First-principles data

Ba5Nb4O15 (P-3m1) by r²SCAN0 -> electronic permittivity 4.17
cubic BAs (F-43m) by DFT (PBE) -> static dielectric constant 9.9
spinel tricobalt tetrasulfide by BEEF-vdW -> formation energy -0.39 eV per atom [experimental value: formation enthalpy = -359.2 kJ/mol (298 K)]
Cs2CO3 (P21/c) by HSE06+D3 -> computed least direct gap 5.22 eV
thallium lead iodide (Cmcm) by HSE06 hybrid DFT -> volume 43.0 Å³ per atom [experimental value: volume = 40.81 Å³/atom (diffraction)]
MoBr3 (Pmmn) by B3LYP (remark: it relaxed far from the starting structure) -> lattice constant a 6.397 Å, lattice constant b 19.660 Å, lattice constant c 11.290 Å [experimental value: a = 6.06, b = 11.423, c = 6.595 Å (diffraction, on the paper's own axes)]
L12 trinickel silicide by r²SCAN+rVV10 -> bulk modulus 248 GPa
tetragonal sodium thioantimonate (P-421c) by HSE06+D3 -> computed band gap 3.15 eV
β-Bi2Mo2O9 by r²SCAN+D4 -> highest phonon at Γ with LO-TO splitting 927 cm⁻¹
lithium gallate (Pna21) by vdW-DF-cx -> elastic constant C33 152 GPa, elastic constant C44 47.9 GPa, elastic constant C66 49.0 GPa
B2 cesium iodide by B3LYP -> Debye temperature 90.9 K [experimental value: Debye temperature = 124 K (single crystal)]
BaMgF4 (Cmc21) by BLYP -> bulk modulus 56 GPa [experimental value: bulk modulus = 60.65 GPa (orthorhombic, 293 K, adiabatic, Hill average of single-crystal constants, ultrasonic pulse)]
Ba4Ga4SnSe12 (P-421c), on the r2SCAN+rVV10 structure by LC-ωPBE -> computed least direct gap 7.10 eV [experimental value: band gap = 2.16 eV (tetragonal)]
β-gallium oxide by DFT (PBE) -> volume 11.0 Å³ per atom [experimental value: volume = 10.44 Å³/atom (273 K, diffraction)]
dithallium tritelluride (Cc) by r2SCAN meta-GGA -> computed least direct gap 0.83 eV [experimental value: Tl2Te3 (C2/c): band gap = 0.7 eV (single crystal, conductivity and Hall effect)]
BN (F-43m) by r2SCAN meta-GGA -> cohesive energy 6.81 eV per atom [experimental value: cohesive energy = 6.8 eV per atom (zincblende)]